monoclinic Ca2Si3O8 (#12) by r2SCAN meta-GGA -> average electron effective mass 0.50 m₀
monoclinic As2OS2 (#12) by r²SCAN+D3(BJ) -> average electron effective mass 0.44 m₀
hexagonal LiBa2AgP2 (#187) by SOGGA11 -> average electron effective mass 0.57 m₀
monoclinic Ta2NbSbO10 (#6) by DFT (PBEsol) (remark: doubtful) -> average electron effective mass 1.19 m₀
hexagonal LiAlO2 (lithium metaaluminate) (#194) by MS-PBEl -> average electron effective mass 0.47 m₀
rhombohedral BiAlO3, +2.4% strain along [11-20], no Poisson relaxation by HSE06 hybrid DFT -> average electron effective mass 0.36 m₀
36H-SiC (P3m1), -1.5% biaxial strain in the (0001) plane by GFN1-xTB (tight binding) -> average electron effective mass 0.75 m₀ [measured: unstrained SiC (phase not stated): electron mass 0.6 m_e]
trigonal Cd5ZnS3Se3 (#156), (10-10)-plane biaxial strain: -0.75% by TPSS -> average electron effective mass 0.11 m₀
hexagonal SrNiO3 (strontium nickelate) (#186), biaxially strained by -2.25% in the (11-20) plane, cell otherwise fixed by WC (remark: doubtful) -> average electron effective mass 1.25 m₀
trigonal KMgBiI6 (#149), biaxially strained by +1.5% in the (0001) plane, cell otherwise fixed by HSE06 hybrid DFT (remark: doubtful) -> average electron effective mass 1.17 m₀
C2N4O4S3 (C2/c), at 3 GPa by r²SCAN+rVV10 -> average electron effective mass 2.41 m₀
rhombohedral Ba2LaTaO6 (#148), uniaxial strain ε = -0.75% along [1-100] by rSCAN (remark: doubtful) -> average electron effective mass 0.76 m₀
trigonal Hg2Mg4S3Se3 (#156) by DFT (PBEsol) -> average electron effective mass 0.12 m₀
monoclinic C8H8N2O2 (#15), at 3 GPa by r²SCAN+D4 -> average electron effective mass 1.52 m₀
monoclinic C6H4Br2O2S (#7), (001)-plane biaxial strain: -1% by rVV10 (remark: doubtful) -> average electron effective mass 0.93 m₀
tetragonal Ag5FI4 (#139) by r2SCAN meta-GGA -> average electron effective mass 0.22 m₀
ilmenite cadmium metastannate, uniaxial strain ε = +1.2% along [1-100] by DFT (PBEsol) -> average electron effective mass 0.16 m₀
trigonal SrTaSbO6 (#149) by mBJ -> average electron effective mass 0.86 m₀
monoclinic CH7P7O4 (#7), at 4.5 GPa by DFT-LDA (remark: doubtful) -> average electron effective mass 1.64 m₀
TlKS (Pnma) by r2SCAN meta-GGA -> average electron effective mass 0.59 m₀
trigonal W2MoSe4Te2 (#156), (0001)-plane biaxial strain: -0.75% by TASK (remark: doubtful) -> average electron effective mass 0.46 m₀
triclinic C6H8Br4Hg2N2 (#2), lattice fixed to that of C6H8Cl4Hg2N2 by rVV10 -> average electron effective mass 0.95 m₀
tetragonal CaCu2GeS4 (#121) by AK13 (remark: doubtful) -> average electron effective mass 1.49 m₀
orthorhombic Cl (chlorine) (#64), uniaxial strain ε = +1.5% along [100] by r²SCAN+D3(BJ) -> average electron effective mass 2.46 m₀
AgGaO2 (Pna21), +1% biaxial strain in the (100) plane by DFT-LDA (remark: doubtful: the gap is so narrow that the bands may be inverted) -> average electron effective mass 0.19 m₀
post-aragonite calcium carbonate, at 8 GPa by r2SCAN meta-GGA (remark: doubtful: the result may have an error that comes from the set-up or the analysis) -> average electron effective mass 1.99 m₀
triclinic Pb5GeO8 (#2) by r²SCAN+rVV10 (remark: doubtful) -> average electron effective mass 1.36 m₀
orthorhombic beryllium silicon nitride (#33), (010)-plane biaxial strain: -0.5% by DFT-LDA -> average electron effective mass 0.47 m₀
trigonal AgAlS2 (silver aluminum disulfide) (#156) by HSE06 hybrid DFT -> average electron effective mass 0.22 m₀
PbS2O8 (C2/m) by r2SCAN meta-GGA -> average electron effective mass 1.10 m₀
trigonal BiGaSO6 (#149) by r2SCAN meta-GGA -> average electron effective mass 0.70 m₀
trigonal InGaP2 (#156) by HSE06 hybrid DFT -> average electron effective mass 0.19 m₀ [measured: InGaP2 (alloy, F-43m): electron mass 0.092 m_e (film, optically detected cyclotron resonance)]